DFT results

NiAl (R-3m), (11-20)-oriented surface, 5.4 Å film
functional: GGA-PBEsol
surface energy: 1.89 J/m²

Ga8SeS7, sheet
functional: GGA-PBEsol
mean distance to the nearest neighbour: 2.354 Å
height between the outermost atoms: 4.802 Å
lattice constant a: 7.210 Å
mean distance from S to its 3 nearest neighbours: 2.349 Å
mean distance from Se to its 3 nearest neighbours: 2.446 Å

LiPtIn2 (Fm-3m), Pt_In^{0} defect, 32-atom cell
functional: GGA-PBE
mean outward shift of the defect site's first shell of neighbours: -0.043 Å
largest shift of a host atom: 0.171 Å

Sc2Ta2Al3 (Cmmm), neutral Ta-on-Al antisite, 28-atom cell, from the pure elements
functional: optB88-vdW
remark: doubtful: it includes the strain energy of another functional's geometry
defect formation energy: 1.71 eV

Ti4InC2Sb (P-6m2)
functional: PET-MAD-S 1.6 (machine-learned potential)
remark: without LO-TO splitting
top optical phonon: 594 cm⁻¹

TaNbVN3 (P3m1), neutral V-on-Ta antisite, 24-atom cell
functional: GGA-PBE
density of states within about 0.4 eV of the Fermi level: 0.153 states/eV per atom

In4GaSb3As2 (Cm)
functional: r²SCAN
density: 5.563 g/cm³
mean distance to the nearest neighbour: 2.654 Å
lattice constant a: 23.16 Å
lattice constant b: 4.446 Å
lattice constant c: 6.286 Å
β of the conventional cell: 105.7 °

Bi2SeTe2 (R3m)
functional: HSE06@PBE
theoretical smallest direct gap: 0.756 eV
lab value: Bi2SeTe2 (kawazulite, rhombohedral tetradymite-type, R-3m): band gap = 0.3 eV (single crystal, 295 K, infrared reflectance with Kramers-Kronig analysis)

Hf3TiC4 (P4/mmm), (110)-oriented surface, 11.4 Å film
functional: GGA-PBEsol
work function: 4.24 eV

Zr2NbN3 (P-3m1), (10-10) surface, 11.0 Å film
functional: GGA-PBEsol
work function: 3.83 eV

SrF2, (111) film, about 10 Å thick, with H for the outermost F
functional: revPBE+D3(BJ)
ionization potential: 5.52 eV

ScAlN2 (P3m1), (11-20) surface, 10.0 Å film
functional: MACE-MPA-0 (machine-learned potential)
surface energy: 1.36 J/m²